We ran MACE-MPA-0 (machine-learned potential) on a neutral Si-on-Sn antisite in Si5Ge4Sn (Imm2) (50-atom cell, from the pure elements) and found that its formation energy is -0.25 eV.
We ran DFT-PBE on a 2D sheet of ReSTe (#186) (3 layers thick) (remark: doubtful) and found that its E_vac − E_F is 2.90 eV.
We ran DFT-PBE on a (001)-oriented surface of CrB-type NbB (7.9 Å thick layer) and found that its mean nearest-neighbour distance is 2.065 Å, its vertical distance between the film's topmost and bottommost nuclei is 6.208 Å and its minimum distance between any two atoms is 1.768 Å.
We ran DFT-PBEsol on a (001) film of FeB (about 8 Å thick, with Mn for the outermost Fe) and found that its E_vac − E_F is 4.69 eV.
We ran HSE06@PBE on a 2D sheet of InS and found that its calculated energy band gap is 2.41 eV.
We ran DFT-PBE on neutral Vac_O in Cd2ZrO4 (#227) (supercell size: 28 atoms) and found that its mean radial displacement of the defect's first coordination shell (positive outward) is -0.099 Å and its maximum atomic displacement in the host lattice is 0.236 Å.
We ran DFT-PBEsol on a (001)-oriented surface of S phase (MgCuAl2) (7.0 Å thick layer) and found that its E_vac − E_F is 3.98 eV.
When a (110)-oriented surface of Co2PtNiAl4 (#123) (4.0 Å thick layer) is calculated with DFT-PBEsol, the E_vac − E_F is 4.87 eV.
When InB2P3 (R3) is calculated with DFT-PBE, the a is 6.101 Å and the cell length c is 18.04 Å.
We ran DFT-PBE on a sheet of SnGeTeSe (remark: doubtful) and found that its ionization potential (IP) is 4.57 eV.
We ran r2SCAN+SOC on a (11-20)-oriented surface of ordered Ta0.5Nb0.5N (#187) (5.9 Å thick layer) (remark: doubtful) and found that its electronic density of states at the Fermi level N(E_F) is 0.586 states/eV per atom.
When bct Si (I4/mmm) is calculated with DFT (r2SCAN), the m_e* is 0.37 m₀. Measurements on Si (phase not stated) find an electron mass of 0.19 m_e (lowest value of the anisotropic mass).
We ran rev-vdW-DF2 on a (11-20)-oriented surface of delta1-MoN (5.7 Å thick layer) and found that its specific surface energy is 2.34 J/m2.
We ran DFT-PBE on a (0001)-oriented surface of hcp Fe (#194) (9.6 Å thick layer) (remark: doubtful) and found that its E_vac − E_F is 5.13 eV. Measurements on Fe (Im-3m) find a work function of 4.63 eV (photoelectric threshold).
When a (100)-oriented surface of TiVO4 (#113) (9.1 Å thick layer) is calculated with DFT (r2SCAN), the ionization potential (IP) is 5.77 eV.
We ran DFT (r2SCAN) on Pb_Ga in CdInGaSe4 (#82) (1/5 substitution) and found that its highest spin moment of any atom is 0.137 μ_B.
When SnGe3S2Te2 (#6) is calculated with DFT-PBE, the atomic volume is 26.2 Å^3/atom.
When SiO2 (#46) is calculated with DFT-PBEsol, the a is 9.872 Å, the b lattice parameter is 8.576 Å and the cell length c is 5.121 Å.
When IrCo2Ni2Al5 (#160) is calculated with DFT-PBEsol, the E_form is -0.68 eV per atom.
When a (11-20)-oriented surface of SnPb2SeTe2 (#164) (8.9 Å thick layer) is calculated with DFT (r2SCAN), the specific surface energy is 0.26 J/m2.
When Cs2SiCl6 (#225) is calculated with DFT (r2SCAN), the calculated energy band gap is 3.87 eV.
When Re2Mo2S5Se3 (#6) is calculated with PBE+D3(BJ), the Mo–neighbour distance averaged over the 6 closest atoms is 2.467 Å and the Re–neighbour distance averaged over the 6 closest atoms is 2.438 Å.
We ran DFT-PBEsol on tetragonal beta-Bi2O3 and found that its atomic volume is 16.8 Å^3/atom. As measured, it has a volume of 16.91 Å³/atom (diffraction).
We ran HSEsol on YScIn2N4 (#166) and found that its calculated smallest valence-to-conduction band gap at the same k-point is 3.040 eV.
We ran DFT (LDA) on a 2D sheet of Fe2NiSe3 (#11) (1-layer-thick film) and found that its DOS near E_F (about ±0.2 eV) is 0.656 states/eV per atom, its electron spin polarization in an energy window around E_F is 4.49 % and its highest spin moment of any atom is 0.260 μ_B.
We ran TPSS on As substituting for Ge in GeSi3 (R-3) (1 in 8) (remark: doubtful: it includes the strain energy of another functional's geometry) and found that its energy of substitution is 0.17 eV.
We ran DFT-PBEsol on the (111) surface of Ni (Fm-3m) (10.0 Å film) and found that its E_vac − E_F is 5.23 eV. In the lab, it shows a work function of 5.22 eV (fcc, single crystal, (111) face, thermionic emission).
When a 2D sheet of α-Bi2Se3 (3 layers thick) is calculated with PBE0@PBE, the ionization potential (IP) is 5.95 eV.
We ran SevenNet-0 (machine-learned potential) on MgSn2Pb2Se3Te2 (#8) and found that its atomic volume is 29.6 Å^3/atom.
We ran DFT-PBEsol on the (10-10) surface of VMoN2 (P-3m1) (7.2 Å film) and found that its specific surface energy is 2.44 J/m2.
When CaCdF4 (#59) is calculated with DFT-PBE, the atomic volume is 13.8 Å^3/atom.
We ran DFT (r2SCAN) on Ag2HgSiTe4 (#121) and found that its E_form is -0.14 eV per atom.